Simulation summary

We ran optB88-vdW on Ag<sub>8</sub>Mn (I4/mmm, tetragonal) (remark: not the ground state; doubtful: it includes the strain energy of another functional's geometry) and found that its E<sub>form</sub> is 0.09 eV atom⁻¹. When 1T-HfSe<sub>2</sub> (P-3m1, trigonal) (at 6 GPa) is calculated with r²SCAN+D3(BJ), the lowest optical-branch frequency at the BZ center (negative for an imaginary mode) is 119.0 1/cm. When Zn<sub>3</sub>Sr<sub>2</sub> (P-3m1, trigonal) is calculated with DFT (PBEsol) (remark: without LO-TO splitting), the top zone-centre optical mode is 202 1/cm. We ran PET-OMAD-S (machine-learned potential) on ZrCu<sub>2</sub>S<sub>3</sub> (C2/m, monoclinic) and found that its Hill shear modulus is 21.68 GPa, its VRH Young's modulus is 57.54 GPa, its ν<sub>VRH</sub> is 0.327, its longitudinal wave velocity of the polycrystalline aggregate is 4.185 km s⁻¹, its isotropic aggregate V<sub>S</sub> is 2.121 km s⁻¹ and its θ<sub>D</sub> from the mean sound velocity is 269.8 K. When LaCuSnS3 (P21/m) (-1% biaxial strain in the (001) plane) is calculated with DFT (PBEsol) (remark: without LO-TO splitting), the top zone-centre optical mode is 295 1/cm. We ran DFT (r2SCAN) on CuAg2C3N3S3 (Cm) (+2.4% biaxial strain in the (001) plane) and found that its distance from sulfur to the furthest atom in its first coordination sphere is 1.660 angstrom and its perpendicular strain ε<sub>⊥</sub> along the (001) normal is -1.053 %. When ordered Cd<sub>0.25</sub>Zn<sub>0.75</sub>Te (R3m, rhombohedral) (+3% uniaxial strain along [11-20]) is calculated with DFT (r2SCAN), the ΔE vs. the undeformed cell is 4.597 meV/atom and the uniaxial stress (tension positive) is 1.605 GPa. We ran hybrid DFT (HSE06) on ZnLuLi (P-62m, hexagonal) and found that its DOS near E<sub>F</sub> (about ±0.4 eV) is 0.605 states/eV per atom. When MnNiCu (I4mm) is calculated with MACE-MPA-0 (machine-learned potential), the lowest optical-branch frequency at the BZ center (negative for an imaginary mode) is 192.2 1/cm. We ran BEEF-vdW on CH<sub>5</sub>NO<sub>2</sub> (Pc, monoclinic) (at 4 GPa) and found that its lowest optical-branch frequency at the BZ center (negative for an imaginary mode) is 50.28 1/cm. We ran mBEEF on ordered AlTe<sub>0.5</sub>Se<sub>0.5</sub> (R3m, rhombohedral) and found that its harmonic mean of the directional hole effective masses is 0.477 mₑ. When InCuGeS<sub>4</sub> (I-4, tetragonal) is calculated with DFT-LDA, the volume is 20.9 A^3/atom. When Ga<sub>2</sub>In<sub>2</sub>AsSb<sub>3</sub> (P3m1, trigonal) is calculated with DFT (r2SCAN), the lattice parameter along the a axis is 4.398 angstrom, the c-axis lattice parameter is 14.56 angstrom, the theoretical density is 5.510 g/cm3 and the average distance from each atom to its closest neighbor is 2.681 angstrom. When W3Mo5 (P-4m2) is calculated with EAM (force field), the bulk modulus K is 298 GPa. When InGaAsBi (P3m1) is calculated with HSE12s, the lowest optical-branch frequency at the BZ center (negative for an imaginary mode) is 36.71 1/cm. When HgSiF6 (R-3) is calculated with PBEsol+D3, the E<sub>form</sub> is -2.63 eV atom⁻¹. We ran hybrid DFT (HSE06) on B3AlP2Sb2 (P3m1) and found that its lowest optical-branch frequency at the BZ center (negative for an imaginary mode) is 78.71 1/cm. We ran PET-OMat-S (machine-learned potential) on Ga<sub>4</sub>NiCo<sub>3</sub>Ge<sub>4</sub> (I-42m, tetragonal) (remark: not the ground state) and found that its E<sub>form</sub> is -0.22 eV atom⁻¹. We ran DFT (PBEsol) on MgHgSi2P4 (I-4) and found that its elastic modulus C<sub>44</sub> is 50.07 GPa, its ν<sub>VRH</sub> is 0.300, its longitudinal wave velocity of the polycrystalline aggregate is 5.674 km s⁻¹, its isotropic aggregate V<sub>S</sub> is 3.030 km s⁻¹ and its θ<sub>D</sub> from the mean sound velocity is 366.6 K. When HfMgO<sub>3</sub> (R3c, rhombohedral) is calculated with DFT (PBEsol), the theoretical smallest direct gap is 5.133 eV. When CuPdLa<sub>2</sub> (Amm2, orthorhombic) is calculated with DFT (PBEsol), the bulk modulus K is 61 GPa. We ran DFT (PBEsol) on In<sub>3</sub>Zn<sub>3</sub>Co<sub>3</sub>Zr<sub>2</sub>Hf (Imm2, orthorhombic) and found that its volume is 15.8 A^3/atom. When the La-Ir-Ni-Pd compound La4Ir4NiPd (C2/m) is calculated with optB88-vdW (remark: doubtful: it includes the strain energy of another functional's geometry), the E<sub>form</sub> is -0.73 eV atom⁻¹. We ran DFT-LDA on wurtzite MgS (P6<sub>3</sub>mc, hexagonal) and found that its volume is 22.3 A^3/atom. Experiment gives MgS (Fm-3m) a volume of 17.61 Å³/atom (diffraction).